CsSbBr₆ [R-3], lattice fixed to that of CsSbCl₆ | PET-OMat-S (machine-learned potential) (remark: without LO-TO splitting) | highest phonon wavenumber at q = 0 (without LO–TO splitting): 212 cm⁻¹
HfSn2 [I4/mmm], on the lattice of NbSn2 | r²SCAN | mean NN distance: 3.001 Å | mean bond length between the Hf site and its 10 nearest neighbours: 3.027 Å
LaZn₄Pd [F-43m] | HSE06 (remark: without LO-TO splitting) | highest phonon wavenumber at q = 0 (without LO–TO splitting): 230 cm⁻¹
La2ZnNiSb2 [P-6m2] | PET-OMat-S (machine-learned potential) | bulk modulus B: 72 GPa
CsRbK₂ZnAs₂ [R3m] | MACE-MPA-0 (machine-learned potential) (remark: without LO-TO splitting) | highest phonon wavenumber at q = 0 (without LO–TO splitting): 298 cm⁻¹
Mg₂Zn₃Se₄Te [Imm2], external pressure of 2 GPa | PBEsol | average volume per atom: 24 Å³/atom
NaMgLaAg [F-43m], lattice fixed to that of CaMgLaAg | OFR2 | electronic DOS in a window of about ±0.2 eV centered on the Fermi energy: 0.975 states/eV per atom | ⟨vF⟩: 3.247 10⁵ m/s
Cu₂CdSiSe₄ [I-42m] | optB88-vdW (remark: doubtful: the gap is so narrow that the bands may be inverted) | electron effective mass: 0.04 m_e
K₃Ta₂BiO₉ [P-3m1] | MACE-MPA-0 (machine-learned potential) | E_f: -2.3 eV/atom
CaCoGeSi₂ [I4mm] | mBEEF | E_f: -0.4 eV/atom
Ti₂V [P-3m1] | rev-vdW-DF2 | E_f: 0.1 eV/atom
RhCu [P4mm] | PBEsol | electronic DOS in a window of about ±0.2 eV centered on the Fermi energy: 1.185 states/eV per atom | G_VRH: 83.68 GPa | Young's modulus (Voigt–Reuss–Hill average): 222.6 GPa | c11: 333.7 GPa | c12: 154.0 GPa | c13: 191.9 GPa
AlSe [P63/mmc] | rev-vdW-DF2 | E_f: -0.4 eV/atom
BaZnO₂ [Cmcm], external pressure of 15 GPa | PBEsol (remark: without LO-TO splitting) | highest phonon wavenumber at q = 0 (without LO–TO splitting): 725 cm⁻¹
TaV₂C₂ [R-3m] | SevenNet-0 (machine-learned potential) | G_VRH: 85.24 GPa | Young's modulus (Voigt–Reuss–Hill average): 227.6 GPa | c11: 346.9 GPa | c12: 152.5 GPa | c13: 178.5 GPa | c33: 362.1 GPa
LaYGa₂Zn₂ [P-3m1] | PBEsol (remark: without LO-TO splitting) | highest phonon wavenumber at q = 0 (without LO–TO splitting): 217 cm⁻¹
Sn₂Pb₂S₃Se [Cm] | PBEsol | calculated density: 6.786 g/cm3 | mean NN distance: 2.879 Å | cell length a: 13.77 Å | unit-cell parameter b: 4.150 Å | lattice parameter c: 7.193 Å | lattice parameter β (conventional cell): 99.96 deg
Nb₂MoAu [P4/mmm] | PBEsol | average volume per atom: 17 Å³/atom
Al₂B₆N₅P₃ [P3m1] | HSE06 | calculated Eg^dir: 1.801 eV | hole conductivity effective mass (directional harmonic mean): 0.358 m_e
PdSi [P4/nmm] | PBEsol | average volume per atom: 14 Å³/atom [experiment: PdSi (Pnma): volume 14.51 Å³/atom (diffraction)]
VRuF₆ [R-3] | HSE06 | max. atomic spin moment ms: 1.657 μ_B
Ca2HgCuP2 [P-6m2] | r²SCAN | E_f: -0.7 eV/atom
LiGaSSe [I2₁2₁2₁] | OFR2 | average volume per atom: 21 Å³/atom
Ag₃SF [R3] | SevenNet-0 (machine-learned potential) | G_VRH: 7.99 GPa | Young's modulus (Voigt–Reuss–Hill average): 22.47 GPa | c11: 49.58 GPa | c12: 32.92 GPa | c13: 34.64 GPa | c33: 55.86 GPa
MnAl₂Te₄ [I-42m], under +2.25% shear between [001] and [110] | HISS | max. atomic spin moment ms: 4.671 μ_B | strain-induced change in total energy: 0.940 meV/atom | shear component of the stress tensor: 0.420 GPa
V2GaC [R3m] | PET-OMat-S (machine-learned potential) | c44: 132.8 GPa | νH: 0.208 | longitudinal sound speed in the polycrystalline material: 7.096 km/s | transverse elastic wave velocity in the polycrystal: 4.310 km/s | Debye temperature from elastic constants: 619.2 K
trigonal AgC₂N₃, under +6.75% shear between [0001] and [11-20] | r²SCAN+D4 | ε∞ (isotropic average): 3.621 | isotropically averaged refractive index n(λ → ∞): 1.903
Ba₂TiS₂Se₂ [I4/mmm] | PET-OMat-S (machine-learned potential) | average volume per atom: 27 Å³/atom
GaS [R-3m], -3% uniaxial strain parallel to [11-20] | r²SCAN+D3(BJ) | lattice parameter c: 23.27 Å | calculated density: 4.005 g/cm3 | mean NN distance: 2.311 Å | shortest S–neighbor distance in the first coordination shell: 2.311 Å | maximum first-shell bond length around sulfur: 2.330 Å | ⟨ε⊥⟩: 0.569 % [experiment: unstrained GaS (3-layer polytype, R-3m): a = 3.605, c = 23.45 Å (powder X-ray diffraction); unstrained GaS (hexagonal (lamellar), P63/mmc): density 3.86 g/cm³]
Be₄Se₃O [P-43m], lattice fixed to that of Be₄S₃O | r²SCAN0+SOC | calculated Eg^dir: 3.300 eV
ZrV₃B₄ [Pmm2] | LAK (remark: doubtful: it includes the strain energy of another functional's geometry) | E_f: -0.8 eV/atom
Sc₂InN₃ [Immm], under biaxial strain of -1.6% in the (010) plane | PBEsol | lowest Γ-point phonon frequency excluding acoustic modes (imaginary reported as negative): 150.2 cm⁻¹ | average κL at room temperature: 16.23 W/(m K) | average κL at room temperature (isotopically pure): 16.24 W/(m K)